DFT results

Calculations on monoclinic Mg2VO3 (C2/m) with r2SCAN+U yield a bulk modulus of 173 GPa.

Calculations on double perovskite La2MgZrO6 with hybrid DFT (HSE06) yield a calculated band gap of 5.95 eV.

Calculations on a (210)-oriented tetragonal HfTi4Bi4 surface (I4/m) with DFT-PBEsol yield a surface energy of 0.66 J/m2.

Calculations on orthorhombic LaIr2B2 (Fddd) with r2SCAN, with independent particles yield a film's extinction coefficient k at 193 nm of 1.87, a film's refractive index n at 193 nm of 2.19 and a thickness for an optical density of 3 at 193 nm of 56 nm.

Calculations on tetragonal ScMo2O6 (P42/mnm) with DFT (r2SCAN) yield a shear modulus of 94 GPa and a Young's modulus of 249 GPa.

With DFT (r2SCAN), we obtain for tetragonal CaHgZn2O4 (I-42m) a net magnetic moment of 0.00 μB/atom.

With DFT (r2SCAN), we obtain for ε-VO(PO4) (Cc) a shear modulus of 43 GPa and a Young's modulus of 103 GPa.

Calculations on rhombohedral Sb2SeBr (R-3m) with r2SCAN+rVV10 (remark: without spin-orbit coupling) yield a calculated band gap of 0.13 eV.

Calculations on tetragonal Ba2S3 (I41md) with HSE06, with r2SCAN's spin-orbit correction yield a calculated band gap in the photodiode of 2.57 eV.

With TASK, we obtain for rhombohedral ScInS3 (R3c) a calculated excess of the least direct gap over the band gap in TASK of 0.11 eV.

With hybrid DFT (HSE06), we obtain for tetragonal CaCdO2 (P4/mmm) a calculated least direct gap of 2.79 eV. Measurements on Cd0.5Ca0.5O (alloy, Fm-3m) find an optical gap of 2.83 eV.

With r2SCAN+rVV10, we obtain for HfCr2 (Fd-3m) a net magnetic moment of 0.00 μB/atom.

With DFT (r2SCAN), we obtain for cubic Nb3Ir (Pm-3n) a root-mean-square Fermi velocity of 4.55 10⁵ m/s, a plasma frequency along a of 4.15 eV, a plasma frequency along b of 4.15 eV and a plasma frequency along c of 4.15 eV.

Calculations on the (101) surface of Sr2MgGe2O7 (P-421m) with r2SCAN+rVV10 yield an ionization energy of 5.68 eV.

Calculations on monoclinic HgTeO4 (C2/c) (gap: HSE06) with r2SCAN with the gap of HSE06, with independent particles yield a highest principal long-wave refractive index of 2.08 and an energy of the single oscillator that stands for its dispersion of 8.3 eV.

With DFT (r2SCAN), we obtain for Sr2Au5Zn5 (Pmmm) a bulk modulus of 85 GPa.

With DFT (r2SCAN), we obtain for tetragonal MnFeAl2 (P4/mmm) a lowest plasma frequency of any direction of 3.17 eV, a highest plasma frequency of any direction of 3.40 eV, a plasma frequency along a of 3.17 eV, a plasma frequency along b of 3.17 eV, a plasma frequency along c of 3.40 eV and a root-mean-square Fermi velocity of 3.46 10⁵ m/s.

With HSE06 with independent particles, we obtain for rhombohedral NaBa3RuO6 (R-3c) a Abbe number on HSE06's bands of 9.8, an electronic permittivity by independent particles on HSE06's bands of 4.38 and an absorption coefficient at 193 nm on HSE06's bands of 56.60 per μm.

Calculations on rhombohedral NaScTe2 (R-3m) with PBEsol, with HSE06's band energies yield a holes' density-of-states mass on HSE06's bands of 0.45 mₑ, an electron mobility in the basal plane, where the crystal is tetragonal, trigonal or hexagonal of 58 cm²/(V s), a weighted electron mobility, the mobility times the density-of-states mass to the power 3/2 of 110 cm²/(V s) and an electron mobility along c, where the crystal is tetragonal, trigonal or hexagonal of 34 cm²/(V s).

Calculations on tetragonal Mg3ZnTe4 (I-42m) with r2SCAN+rVV10 yield a volume of 32.0 Å³/atom.

With DFT (r2SCAN), we obtain for orthorhombic LaIrAl4 (Pmma) a formation energy of -0.75 eV/atom.

Calculations on rocksalt YP with DFT (r2SCAN) yield a net magnetic moment of 0.00 μB/atom.

Calculations on Ti2VO5 (Cmcm) with r2SCAN+U yield a formation energy of -3.02 eV/atom.

Calculations on a (01-14)-oriented trigonal Sc3AgGa2 surface (P-3m1) with DFT (r2SCAN) yield a work function of 3.96 eV.

Calculations on the (100) surface of CsSbAsS4 (P-1) with r2SCAN+rVV10 yield a surface energy of 0.27 J/m2.

Calculations on trigonal SrCa2O3 (P-3m1) (temperature: 300, grain: 20, mass of: Sr, mass: 40.1) with Boltzmann equation in r2SCAN, with Sr's mass set to 40.1 yield a mean lattice thermal conductivity in grains of 20 nm at 300 K by the Boltzmann equation in r2SCAN, with one element's mass changed of 6.93 W/(m K).

Calculations on Ca6ZrO8 (Fm-3m) (start: r²SCAN) with G0W0 from r2SCAN yield a least direct gap by G0W0 from r2SCAN of 6.88 eV and an excess of the least direct gap over the band gap by G0W0 from r2SCAN of 0.00 eV.

With HSEsol, we obtain for orthorhombic Cs2Te (Pnma) a formation energy of -1.15 eV/atom. Experiment gives it a formation enthalpy of -361.42 kJ/mol, or -1.2486 eV/atom (solution calorimetry).

Calculations on cubic TiW3 (Fm-3m) with derived from Eliashberg theory (on r2SCAN's linear response, with PBEsol's spin-orbit correction) yield a depairing current density without defects of 2.52 MA/cm².

Calculations on cubic SrIrP (P213) with DFT (r2SCAN) yield a density of 8.10 g/cm³, an energy above competing phases of -138 meV/atom, a cohesive energy of 5.23 eV/atom and a states at Fermi level of 0.209 per eV per atom.

With r2SCAN+U, we obtain for cubic CaVO2 (Fd-3m) (temperature: 300) a share of the heat-carrying phonons' scattering that is by four-phonon collisions at 300 K by the Boltzmann equation in r2SCAN+U of 3.7 % and a free path beyond which half of the heat is carried at 300 K by the Boltzmann equation in r2SCAN+U of 205.9 nm.

With r2SCAN+rVV10, we obtain for a (11-20)-oriented rhombohedral HgCd4Te5 surface (R3m) a surface energy of 0.35 J/m2.